Compound & Symmetry & System & observed & Theory & Remark & Result \\
\hline
InGaSeTe & Cm, #8 & - & - & DFT (PBEsol) & - & cell parameter a 17.75 Å; b-axis lattice constant 4.145 Å; length of lattice vector c 8.208 Å; ρ$_{calc}$ 6.633 g/cm3; average distance from each atom to its closest neighbor 2.809 Å; angle β between the conventional lattice vectors a and c 103.4 deg \\
HgCd$_4$Te$_5$ & I-4, #82 & in the HgZn$_4$Te$_5$ lattice & - & r2SCAN meta-GGA & - & electron band mass 0.10 m_0 \\
Ti$_2$MoN$_3$ & P-3m1, #164 & at 20 GPa & - & SCAN & - & electronic DOS in a window of about ±0.2 eV centered on the Fermi energy 0.461 states/eV per atom \\
EuIrGe$_3$ & I4mm, #107 & - & - & DFT (PBEsol) & - & formation enthalpy -0.7 eV atom⁻¹ \\
Sn$_5$Ge$_2$Si$_5$ & P3m1, #156 & - & - & DFT (PBE) & - & formation enthalpy 0.2 eV atom⁻¹ \\
wurtzite LiF & - & (11-20) plane strained biaxially by +2% & unstrained LiF (Fm-3m): volume 8.17 Å³/atom (diffraction) & DFT (PBEsol) & - & average volume per atom 10 Å3/atom \\
Mn3FeGe2O8 & Imma & - & - & PBE+U & - & cell parameter a 6.066 Å; b-axis lattice constant 12.22 Å; length of lattice vector c 8.856 Å \\
InAlO$_3$ & R32, #155 & - & - & WC & doubtful & reciprocal of the direction-averaged inverse hole effective mass 1.730 m_0 \\
norsethite BaMgC$_2$O$_6$ & R-3m, #166 & input symmetry: R32, No. 155 & - & HSE06@PBE & - & calculated direct band gap 6.258 eV \\
SnSb$_2$S$_2$Te$_2$ & - & atomically thin sheet, +1% equibiaxial in-plane strain & - & revPBE & doubtful: the k-points may have missed a band edge, or a crossing of bands & ionisation energy 5.1 eV \\
Sc$_3$TaO$_7$ & C222$_1$, #20 & (001) plane strained biaxially by -1% & - & DFT (PBE) & - & largest Ta–ligand distance in the first coordination shell 2.032 Å; out-of-plane strain normal to (001) 0.729 % \\
AlB3N4 & Imm2 & - & - & PBE+D3(BJ) & - & largest B–ligand distance in the first coordination shell 1.571 Å \\